Calculated properties

* TiNb [Fd-3m]: AM05 volume 17 Å³ per atom
* tetragonal SnGeSe4 [P-42c]: PET-OMat-S (machine-learned potential) (remark: without LO-TO splitting) highest zone-center phonon frequency 289 cm⁻¹
* cubic Na3Sb [Fm-3m]: PBE0-1/3 theoretical band gap 2.0 eV [lab value: Na3Sb (hexagonal, P63/mmc): band gap = 1.1 eV (n-type photocathode)]
* Na2SnMg2Te4 [C2/m]: r2SCAN (remark: without LO-TO splitting) highest zone-center phonon frequency 302 cm⁻¹
* orthorhombic TaVIr2O8 [Immm], biaxially strained by +1% in the (001) plane: PBEsol (remark: without LO-TO splitting) highest zone-center phonon frequency 783 cm⁻¹
* hexagonal Ba3As2Bi [P-62m]: r2SCAN lowest optical phonon at the zone centre (negative if imaginary) 40.13 cm⁻¹, mean lattice thermal conductivity at 300 K 0.970 W/(m K), lattice thermal conductivity across the c axis at 300 K 1.045 W/(m K), lattice thermal conductivity along the c axis at 300 K 0.820 W/(m K), mean lattice thermal conductivity at 300 K with a single isotope of each element 0.971 W/(m K)
* FeNi4 [Immm], +1.5% biaxial strain in the (100) plane: PBEsol net magnetic moment 1.0 μB per atom [lab value: unstrained FeNi4 (fcc, Fm-3m): saturation moment per atom = 1 μB (0 K)]
* hexagonal CsRbLa2O4 [P-6m2]: PET-OMat-S+D3(BJ) (machine-learned potential) elastic constant C44 17.57 GPa, Poisson's ratio (Hill average) 0.295, longitudinal speed of sound in a polycrystal 4.376 km/s, transverse speed of sound in a polycrystal 2.360 km/s, elastic Debye temperature 287.8 K
* cubic HfAuIn [F-43m]: HSE06 theoretical band gap 0.6 eV
* tetragonal CoPt [P4/nmm]: r2SCAN elastic constant C33 203.8 GPa, elastic constant C44 119.6 GPa, largest spin moment on one atom 2.091 μB [lab value: CoPt (P4/mmm): ordered moment = 1.7 μB (for Co, on a powder)]
* cubic FrCsPb2F6 [Fm-3m]: HSE06 (remark: doubtful: it includes the strain energy of another functional's geometry) energy of mixing from FrPbF3 and CsPbF3 in the Pm-3m structure 0.120 meV/atom
* 3R-MoS2, +1% [1-100] uniaxial strain: LDA (remark: without LO-TO splitting) highest zone-center phonon frequency 469 cm⁻¹ [lab value: unstrained MoS2 (P63/mmc): highest zone-centre phonon = 470 cm⁻¹ (300 K, infrared reflectivity)]
* orthorhombic In3GaSbAs3 [Amm2]: PBEsol formation energy -0.2 eV per atom
* cubic Ag2LiRhH6 [Fm-3m]: LDA bulk modulus 90 GPa
* tetragonal Mg5STe4 [I-4m2]: r2SCAN lowest optical phonon at the zone centre (negative if imaginary) 42.34 cm⁻¹, mean lattice thermal conductivity at 300 K 8.770 W/(m K), lattice thermal conductivity across the c axis at 300 K 10.09 W/(m K), mean lattice thermal conductivity at 300 K with a single isotope of each element 9.162 W/(m K)
* Ca2MgPd2 [Immm], +0.8% biaxial strain in the (001) plane: r2SCAN density of states within about 0.2 eV of the Fermi level 0.402 states/eV per atom, energy relative to the unstrained cell 1.090 meV/atom, mean in-plane stress, positive in tension 0.926 GPa